Benchmark for Rb2NaMnF6 (I4/mmm)

Volume: calculated: r²SCAN 15.01 Å³/atom; HSE 15.49 Å³/atom; PBE+U 16.05 Å³/atom; r²SCAN+U 15.04 Å³/atom; PET-OMat-S (machine-learned potential) 16.02 Å³/atom; r²SCAN+U+rVV10 14.71 Å³/atom; GGA-PBEsol 15.07 Å³/atom; GGA-PBE 16.05 Å³/atom | expt.: 15.15 Å³/atom (diffraction)
Lattice constant a: calculated: HSE 5.935 Å; PBE+U 6.017 Å; r²SCAN 5.873 Å | expt.: 5.915 Å (diffraction)
Curie-Weiss temperature: calculated: r²SCAN+U fit to orders 1 K; r²SCAN+U 1.3 K | expt.: -8 K (powder, magnetic susceptibility)
Lattice constant c: calculated: r²SCAN 8.706 Å; PBE+U 8.87 Å; HSE 8.791 Å | expt.: 8.66 Å (diffraction)